Calculated properties

Within PBE+D3(BJ), a sheet of ZrSn3Se8 (space group P-3m1) (2 layers) is found to have a mean nearest-neighbor separation of 2.696 Å, a vertical height h between the lowest and highest atoms of 9.262 Å and a mean interlayer distance of 6.048 Å.
Pb substituting for In (next to 4 Sb) in In2Ga4AsSb5 (space group Pm) (1 in 4) was studied in r2SCAN, where its near-Fermi-level density of states (DOS, window half-width ≈ 0.4 eV) equals 0.127 states/eV per atom.
The (010) surface of orthorhombic PtF4 (platinum tetrafluoride) (space group Fdd2) (9.6-Å-thick slab) was studied in rSCAN, where its WF equals 8.70 eV.
monoclinic Hf5ZrAlGaN2 (space group Cm) was studied in PBE, where its near-Fermi-level density of states (DOS, window half-width ≈ 0.4 eV) equals 0.501 states/eV per atom.
A neutral B vacancy defect (site 2 of 5) in trigonal GaB5N5P (space group P3m1) (48 atoms/cell) was studied in r2SCAN+rVV10 (remark: doubtful), where its near-Fermi-level density of states (DOS, window half-width ≈ 0.4 eV) equals 0.073 states/eV per atom.
A neutral Ge vacancy defect in hexagonal ordered Ge0.5Si0.5C (space group P-6m2) (36 atoms/cell) was studied in r2SCAN+rVV10, where its cell spin magnetic moment equals 4 μB and its max. atomic spin moment m_s equals 0.606 μB.
Within PBE, orthorhombic WMoGeSi3 (space group Amm2) is found to have a near-Fermi-level density of states (DOS, window half-width ≈ 0.2 eV) of 0.102 states/eV per atom.
Within PBE0, trigonal Cs2ZnCdCl3Br3 (space group P3m1) is found to have a calculated bandgap energy of 5.26 eV.
A neutral Cu vacancy (next to 1 Al and 11 Cu) in Cu3Al (space group P21/m) (32-atom cell, Cu-rich) was studied in revPBE (remark: doubtful: it includes the strain energy of another functional's geometry), where its defect formation enthalpy ΔH_f equals 1.11 eV.
Within rigid-ion Morse (force field), ZrO2 (space group Pca21) is found to have a V/N of 11.4 Å³/atom. In experiments on it, the volume is 11.28 Å³/atom (diffraction).
A neutral O vacancy defect in rutile tin dioxide (in the tin-rich limit, using a cell of 24 atoms) was studied in r2SCAN+rVV10 (remark: doubtful: it includes the strain energy of another functional's geometry), where its defect formation enthalpy ΔH_f equals 1.82 eV.
The (0001) surface of quartz (silica) (space group P3221) (12.7-Å-thick slab) was studied in PBEsol, where its IP equals 8.37 eV. Measurements on SiO2 (amorphous) find an ionisation energy of 9.4 eV.